{"compound": "CsCdSb", "space_group": "P4/nmm", "method": "DFT (PBEsol)", "bulk modulus [GPa]": 19}
{"compound": "ordered W2.5Mo0.5Si", "space_group": "P-4m2", "method": "PET-MAD-S 1.6 (machine-learned potential)", "bulk modulus [GPa]": 246}
{"compound": "Ti3CuAl2", "space_group": "P3m1", "method": "PET-OMAD-S (machine-learned potential)", "bulk modulus [GPa]": 94}
{"compound": "In4Al3P6As", "space_group": "Cm", "method": "DFT (PBEsol)", "bulk modulus [GPa]": 73}
{"compound": "YSc2In3TeS5", "space_group": "Cm", "method": "DFT (PBEsol)", "bulk modulus [GPa]": 26}
{"compound": "ordered In0.5GaAl0.5O3", "space_group": "R-3", "method": "PET-OMat-S+D3(BJ) (machine-learned potential)", "bulk modulus [GPa]": 172}
{"compound": "Mg3Se2Te", "space_group": "Imm2", "method": "WC", "bulk modulus [GPa]": 44}
{"compound": "MgSnPSb", "space_group": "I212121", "method": "DFT (PBEsol)", "bulk modulus [GPa]": 46}
{"compound": "TiRuNiAl", "space_group": "P4mm", "method": "DFT (PBEsol)", "bulk modulus [GPa]": 199}
{"compound": "hcp ruthenium", "method": "DFT-LDA", "bulk modulus [GPa]": 373, "observed": "bulk modulus 348 GPa (hcp, powder, 300 K, diamond-anvil cell x-ray diffraction)"}
{"compound": "Ba2Bi2O2Se3", "space_group": "C2/m", "method": "MACE-MPA-0 (machine-learned potential)", "bulk modulus [GPa]": 37}
{"compound": "Ru3Rh", "space_group": "Pm-3m", "method": "PET-OMAD-S (machine-learned potential)", "bulk modulus [GPa]": 310}
{"compound": "Na2Li2SrP2", "space_group": "R-3m", "method": "DFT (PBEsol)", "bulk modulus [GPa]": 37}
{"compound": "Ca6AgAuSn4", "space_group": "I4/mmm", "method": "r2SCAN meta-GGA", "bulk modulus [GPa]": 44}
{"compound": "PbSWO6", "space_group": "P3", "method": "HSE06 hybrid DFT", "bulk modulus [GPa]": 39}
{"compound": "Mg2AsPS6", "space_group": "R3", "method": "MACE-MPA-0+D3(BJ) (machine-learned potential)", "bulk modulus [GPa]": 31}
{"compound": "LaLuS3", "space_group": "Cmcm", "method": "MACE-MPA-0 (machine-learned potential)", "bulk modulus [GPa]": 73}
{"compound": "ordered TiPtSn0.25Si0.75", "space_group": "P-43m", "method": "r2SCAN meta-GGA", "bulk modulus [GPa]": 172}
{"compound": "AlAsO4", "space_group": "Cmmm", "method": "PET-OMAD-S (machine-learned potential)", "bulk modulus [GPa]": 217, "observed": "AlAsO4 (trigonal, P3121): bulk modulus 36 GPa"}
{"compound": "BaRh2In", "space_group": "R-3m", "method": "PET-OMAD-S (machine-learned potential)", "bulk modulus [GPa]": 65}
{"compound": "BaIn2Sb", "space_group": "P4mm", "method": "HISS", "bulk modulus [GPa]": 31}
{"compound": "AlPS2Se2", "space_group": "P1", "method": "r2SCAN meta-GGA", "bulk modulus [GPa]": 25}
{"compound": "Mg2Sn3S5", "space_group": "R-3m", "method": "DFT (PBEsol)", "bulk modulus [GPa]": 65}
{"compound": "calcium indate", "space_group": "Cmcm", "method": "PET-OMAD-S (machine-learned potential)", "bulk modulus [GPa]": 142}